Calculated properties

Q: What does r2SCAN give for Zr3P2Te [P63/mmc]?
A: The volume per atom is 20.4 Å³ per atom.

Q: What does r2SCAN give for monoclinic Ni₃Tc₂Hf₅Sb₅ [C2]?
A: The E_form is -0.59 eV per atom.

Q: What does r2SCAN+rVV10 give for tetragonal lithium aluminum iodide [I-4] (remark: without LO-TO splitting)?
A: The highest-frequency Γ mode without LO–TO splitting is 337 1/cm.

Task: estimate the r2SCAN+rVV10 result for tetragonal RbB₂F₇ [P-42₁m].
Answer: volume per atom 13.5 Å³ per atom

Task: estimate the r2SCAN+rVV10 result for Tl4SnS3 [I4cm].
Answer: m*_DOS,e 0.72 m₀, m*_e along the lightest axis 0.22 m₀, maximum directional electron effective mass 0.47 m₀, CB to CB+1 separation ΔE at the CBM k-point 0.37 eV, hole density-of-states effective mass 0.46 m₀ and effective hole mass m_h* along the direction of smallest mass 0.20 m₀

Task: estimate the an independent-particle absorption spectrum (r2SCAN+rVV10, shifted to HSE06's gap) result for monoclinic Ta₂Hg₃O₂F₈ [C2/m].
Answer: birefringence at 589 nm 0.714, n(589 nm) 2.04 and theoretical optical absorption edge minus bandgap 0.19 eV

Task: estimate the G0W0 with spin-orbit coupling result for trigonal sodium bismuth tetrafluoride [P3].
Answer: theoretical band gap E_g 6.90 eV

Q: What does r2SCAN give for hexagonal TaSnS₂ [P6₃/mmc]?
A: The ρ is 7.18 g/cm³, the energy above the convex hull of competing phases is 2 meV/atom, the cohesive energy per atom is 5.23 eV per atom and the DOS(E_F) is 0.25 per eV per atom.
Experimentally, TaSnS2 (P63/mmc) has a density of 7.31 g/cm³ (density from cell, neutron powder diffraction).

Q: What does Boltzmann equation in PET-MAD, on a structure that the potential relaxed and DFT didn't give for orthorhombic LuLaSe₃ [Pnma] (temperature: 300)?
A: The relative coherence contribution to the lattice thermal conductivity at room temperature (BTE, machine-learned potential) is 11 %, the fractional four-phonon scattering rate Γ_4/Γ_tot of heat-carrying phonons at room temperature from the Boltzmann transport equation (BTE) using an ML interatomic potential is 9 % and the phonon MFP at 50% of cumulative κ_L at room temperature from the Boltzmann transport equation with an MLIP is 18.6 nm.

Q: What does PBEsol give for B2 CdCa [Pm-3m]?
A: The temperature coefficient of the phonon-limited resistivity at room temperature is 0.34 % per K and the phonon-limited resistivity–density product at room temperature is 50.4 μΩ cm g/cm³.

Q: What does r2SCAN give for SrLaTcH6 [P3m1]?
A: The E_form is -0.54 eV per atom.

Q: What does PBEsol give for hexagonal BeScSi [P-6m2]?
A: The Allen–Dynes logarithmic average frequency is 32.8 meV and the λ⟨ω²⟩ is 401 meV².

Task: estimate the r2SCAN+D4 result for monoclinic ZnGeCl₄ [P2₁/c].
Answer: magnetic moment per atom 0.00 Bohr magnetons per atom

Task: estimate the r2SCAN result for BiBO3 [R3m].
Answer: volume per atom 12.4 Å³ per atom
Experiment gives BiBO3 (P21/c) a volume of 13.07 Å³/atom (diffraction).

Task: estimate the r2SCAN result for cubic BiPtLi₂ [F-43m].
Answer: E_form -0.56 eV per atom

Q: What does r2SCAN give for GeNCl [Pca21]?
A: The m*_DOS,e is 0.45 m₀, the m*_e along the lightest axis is 0.33 m₀, the maximum directional electron effective mass is 0.69 m₀, the CB to CB+1 separation ΔE at the CBM k-point is 1.50 eV, the hole density-of-states effective mass is 4.84 m₀ and the effective hole mass m_h* along the direction of smallest mass is 1.99 m₀.

Task: estimate the optB86b-vdW result for monoclinic Bi₂AsS₂ [C2/m].
Answer: E_form -0.27 eV per atom

Task: estimate the phonons alone in PBEsol, at 300 K, with spin-orbit coupling result for cubic Ir₂ScLu [Fm-3m].
Answer: resistivity due to phonon scattering at room temperature, calculated with spin-orbit interaction 6.48 μΩ-cm and electron mean free path λ at room temperature (with SOC) 59.1 nm

Q: What does r2SCAN give for BaMgSn [P4/nmm]?
A: The Q_LSP (−ε′/ε″) at 532 nm is 0.00, the optical reflectivity at a wavelength of 532 nm is 50 %, the daylight transmittance at a film thickness of 10 nm is 21 % and the 532 nm reflectivity contrast between light polarizations is 1 points.

Task: estimate the r2SCAN+rVV10 result for trigonal Pb₂MgAs₂ [P-3m1].
Answer: magnetic moment per atom 0.00 Bohr magnetons per atom

Task: estimate the HSE06 result for BaCdSbH [P-3m1].
Answer: theoretical smallest valence-to-conduction band separation at the same k-point 1.37 eV

Q: What does PBEsol give for cubic Tl₃Sr [Pm-3m] (wavelength: 532, thickness: 10)?
A: The lowest plasma energy E_p over electric-field directions is 7.21 eV, the ratio of the two largest principal plasma energies (smaller/larger) is 1, the optical reflectivity at a wavelength of 532 nm is 82 %, the Q_LSP (−ε′/ε″) at 532 nm is 2.45, the L* colour parameter is 93 and the CIELAB a* is -1.

Task: estimate the r2SCAN result for Zn2(HCO2)3(OH) [P1].
Answer: volume per atom 9.8 Å³ per atom

Q: What does r2SCAN+rVV10 give for orthorhombic AgBa₂O [Cmme]?
A: The magnetic moment per atom is 0.11 Bohr magnetons per atom.

Q: What does r2SCAN, from the optical spectrum give for hexagonal Cu₃S₂ [P6₃/mmc]?
A: The ħω_p (Drude) is 3.57 eV.

Q: What does derived from HSE06 and from r2SCAN's bands with HSE06's correction to the gap (with spin-orbit coupling) give for LuSI [Pmmn] (temperature: 300, carriers: holes, doping: 19)?
A: The theoretical SOC-corrected band gap is 3.14 eV.

Q: What does r2SCAN give for Pt2AgGa [I4/mcm]?
A: The ρ is 15.25 g/cm³, the energy above the convex hull of competing phases is 80 meV/atom, the cohesive energy per atom is 4.62 eV per atom and the DOS(E_F) is 0.20 per eV per atom.

Q: What does a calculation of effective masses (r2SCAN on HSE06's structure, without spin-orbit coupling) give for Cs2O [R-3m]?
A: The r²SCAN mean hole effective mass m_h* is 4.55 m₀, the m*_DOS,e is 0.44 m₀, the m*_e along the lightest axis is 0.44 m₀, the maximum directional electron effective mass is 0.50 m₀, the CB to CB+1 separation ΔE at the CBM k-point is 3.03 eV and the hole density-of-states effective mass is 8.45 m₀.

Q: What does a symmetry test for polarity (on r2SCAN's structure) give for tetragonal CdK₂Cl₂F₂ [I4/mmm]?
A: The theoretical polarization switching field is 0.0 MV/cm.

Task: estimate the PBEsol, harmonic result for tetragonal PdNaH₂ [P4/mmm].
Answer: lowest non-acoustic phonon frequency at Γ using the PBEsol functional (negative values denote imaginary modes) 174 1/cm, ω_max(Γ) (PBEsol, no NAC) 1450 1/cm, min ω_ph(q) over cell-doubling q (PBEsol, < 0 if imaginary) 49 1/cm, most negative phonon frequency (PBEsol, 0 if no imaginary modes) 0 1/cm, PBEsol highest phonon frequency ω_max 1626 1/cm and PBEsol mean phonon frequency ⟨ω⟩ 542 1/cm

Q: What does r2SCAN+rVV10 give for rhombohedral plumbous bromide [R-3m]?
A: The E_form is -1.02 eV per atom.
Experimentally, PbBr2 (PbCl2 type, Pnma) has a formation enthalpy of -66.2 kcal/mol (298 K).

Task: estimate the r2SCAN+rVV10 result for orthorhombic Sn₂BaGe₄ [Cmcm].
Answer: magnetic moment per atom 0.00 Bohr magnetons per atom